Within rev-vdW-DF2, VSi2C2Sn (P3m1) is found to have a volume of 14 Å^3/atom.

Within DFT (PBE), K4PbO4 (P-1) is found to have a volume of 22 Å^3/atom. Experimentally, it has a volume of 20.79 Å³/atom (diffraction).

trigonal BiInAgNi3 (P3m1, no. 156) was studied in PET-OMat-S (machine-learned potential), where its volume equals 16 Å^3/atom.

wurtzite magnesia (P63mc, no. 186) (external pressure of 6 GPa) was studied in rigid-ion Morse (force field), where its volume equals 11 Å^3/atom. In the lab, MgO (Fm-3m) at ambient pressure shows a volume of 9.35 Å³/atom (300 K, diffraction).

monoclinic ordered ZnS0.1Se0.8Te0.1 (Cm, no. 8) was studied in DFT (PBEsol), where its volume equals 23 Å^3/atom.

rhombohedral FeRuAl2O6 (R3, no. 146) (+1.5% biaxial strain parallel to (0001)) was studied in PET-OMat-S (machine-learned potential), where its volume equals 10 Å^3/atom.

hexagonal RuHfB (P-62m, no. 189) was studied in optB88-vdW, where its volume equals 13 Å^3/atom.

trigonal ordered Ge0.5Si2Sn0.5C2 (P3m1, no. 156) (external pressure of 2 GPa) was studied in GFN1-xTB (tight binding), where its volume equals 13 Å^3/atom.

Within DFT-LDA, cubic ruthenium metal (Fm-3m, no. 225) is found to have a volume of 13 Å^3/atom. When Ru (P63/mmc) is measured, the volume is 13.57 Å³/atom (diffraction).

rhombohedral Ti5C2N3 (R-3m, no. 166) (-3% biaxial strain parallel to (0001)) was studied in GFN1-xTB (tight binding), where its volume equals 9 Å^3/atom.

Within rigid-ion Morse (force field), triclinic ordered Sn0.25Ge0.25Si0.5O2 (P1, no. 1) (-0.5% biaxial strain parallel to (001)) is found to have a volume of 16 Å^3/atom.

Within PET-MAD-S 1.6 (machine-learned potential), orthorhombic TaScLi2 (Pmm2, no. 25) (uniaxial strain ∥ [100]: -0.75%) is found to have a volume of 19 Å^3/atom.